Compound; Symmetry; System; Method; Remark; Result; experiment
NbMo₃; P4/mmm, No. 123; -; SevenNet-0 (machine-learned potential); -; formation energy -0.1 eV/atom; -
stannite Cu2CdSnSe4; I-42m; at 1 GPa; r2SCAN; -; volume 24 Å³/atom; Cu2CdSnSe4 (I-42m) at ambient pressure: volume 24.26 Å³/atom (diffraction)
SnReSe4; P3m1; at 2 GPa; rev-vdW-DF2; -; change in volume -4.768 %; -
CaAg3; I4/mmm; -; PW91; doubtful: it relaxed to a cell whose proportions differ from the given one's by over 8%; "density of states within about 0.2 eV of the Fermi level 0.383 states/eV per atom; mean Fermi velocity 9.175 10⁵ m/s"; -
RbLaS₂; R3̄m, No. 166; +2% biaxial (0001) strain at constant perpendicular cell length; PBE; -; "energy relative to the unstrained cell 7.049 meV/atom; mean in-plane stress, positive in tension 1.819 GPa"; -
BAl₃P₂As₂; P3m1, No. 156; -; PBEsol; -; "density 3.252 g/cm³; mean distance to the nearest neighbour 2.251 Å; lattice constant a 3.766 Å; lattice constant c 12.62 Å; mean distance from the B site to its 4 nearest neighbours 2.203 Å"; -
SrMnPb2; I4/mmm; -; PET-OMat-S (machine-learned potential); not the ground state; formation energy -0.1 eV/atom; -
ordered In₀.₅Ga₀.₅N; P4̄m2, No. 115; biaxially strained by +1% in the (001) plane; PBE+D4; -; "energy relative to the unstrained cell 1.340 meV/atom; mean in-plane stress, positive in tension 1.752 GPa"; -
alpha-NaFeO2-type LiInSe₂; -; -; r2SCAN; -; energy relative to the Pna21 structure 64.55 meV/atom; -
Mn₂Ni₄CdGa; R3̄m, No. 166; -; MACE-MPA-0 (machine-learned potential); without LO-TO splitting; highest zone-center phonon 226 cm-1; -
Be3ZnO3Se; Pm; +1.5% uniaxial strain along [100]; PBEsol; doubtful: the gap is so narrow that the bands may be inverted; hole mass (harmonic mean over directions) 0.408 m_e; -
WMoTe₂S₂; -; nanosheet, both in-plane lattice constants changed by +4.8%; PBE+SOC; -; density of states within about 0.2 eV of the Fermi level 0.326 states/eV per atom; -
Cs₃Cl₂Br; Immm, No. 71; -2.4% [100] uniaxial strain; PBEsol; -; "lattice constant a 4.823 Å; lattice constant b 7.021 Å; lattice constant c 15.10 Å; density 3.569 g/cm³; mean distance to the nearest neighbour 3.446 Å; shortest distance from Br to its first shell of neighbours 3.511 Å"; -
BeIn₂P₂S; P6̄m2, No. 187; -; rSCAN; -; hole mass (harmonic mean over directions) 0.368 m_e; -
Ge₁₅C; Amm2, No. 38; -; SevenNet-0 (machine-learned potential); -; "shear modulus (Hill average) 17.10 GPa; Young's modulus (Hill average) 46.16 GPa"; -
TiTaW₂; P4/mmm, No. 123; -; PBEsol; -; "density of states within about 0.2 eV of the Fermi level 1.193 states/eV per atom; mean Fermi velocity 4.913 10⁵ m/s; shear modulus (Hill average) 67.25 GPa; Young's modulus (Hill average) 184.1 GPa; elastic constant C11 327.0 GPa; elastic constant C12 180.9 GPa"; -
NaCrTeS₄; P2/m, No. 10; -; PBE; -; "lattice constant a 6.418 Å; lattice constant b 3.695 Å; lattice constant c 7.271 Å; density 3.285 g/cm³; mean distance to the nearest neighbour 2.530 Å; β of the conventional cell 104.1 °"; -
TaNb₂AsO₁₀; Pm, No. 6; -; optB86b-vdW; -; calculated band gap 0.4 eV; -
Pb₂HfTiO₆; P4mm, No. 99; -; PBEsol; -; "hole mass (harmonic mean over directions) 0.519 m_e; energy relative to the Imm2 structure -6.78 meV/atom"; -
wurtzite InAs; P6₃mc, No. 186; -; LDA; -; volume 27 Å³/atom; InAs (F-43m): volume 27.79 Å³/atom (diffraction)
ZrS; P4/nmm, No. 129; biaxially strained by -1% in the (100) plane; r2SCAN; -; volume 18 Å³/atom; unstrained ZrS (P4/nmm): volume 19.88 Å³/atom (diffraction)
Ba2SrTi3O9; P3m1; +0.75% biaxial strain in the (001) plane; PBE; doubtful: the cells may differ in a second way, such as a distortion that only some of them made, so their differences needn't come from the stated change; "lattice constant c 6.954 Å; density 5.411 g/cm³; mean distance to the nearest neighbour 2.048 Å; shortest distance from Sr to its first shell of neighbours 2.683 Å; longest distance from Sr to its first shell of neighbours 3.079 Å; strain normal to the (001) plane -0.839 %"; -
Al2AsN; P-4m2; -; LDA; -; formation energy -0.8 eV/atom; -
Cu2ZnPbS4; I-4; -; HSE06; -; calculated band gap 0.0 eV; -
ordered Sn₀.₂Si₀.₈; Cm, No. 8; -; r2SCAN; doubtful: it includes the strain energy of another functional's geometry; formation energy 0.1 eV/atom; -
spinel CoCr₂O₄; -; -2.4% biaxial (001) strain at constant perpendicular cell length; PBEsol; -; "mean distance to the nearest neighbour 1.930 Å; shortest distance from Co to its first shell of neighbours 1.918 Å; longest distance from Co to its first shell of neighbours 1.918 Å"; -
SnPbZrTiO₆; Imm2, No. 44; biaxially strained by -1.2% in the (001) plane; PBEsol; -; volume 13 Å³/atom; -
defect chalcopyrite CdGa₂Te₄; -; -; PBE; -; lowest optical phonon at the zone centre (negative if imaginary) 49.62 cm⁻¹; -
HfSSe; -; sheet; LDA; -; electron affinity 5.3 eV; -
Ta₂O₅; Pmm2, No. 25; biaxially strained by -2% in the (001) plane; PBE; -; "hole mass (harmonic mean over directions) 1.965 m_e; energy relative to the unstrained cell 11.90 meV/atom; mean in-plane stress, positive in tension -7.238 GPa"; -
ordered In₀.₇₅Ga₀.₂₅Se; -; nanosheet, +4.8% in-plane uniaxial strain perpendicular to the shortest lattice vector, other dimensions fixed; HSE06@PBE; -; calculated smallest direct gap 1.724 eV; -
orthorhombic perovskite BaTiO₃; -; -; GW (G₀W₀@PBE); -; calculated band gap 3.6 eV; BaTiO3 (perovskite, P4mm): band gap 3.22 eV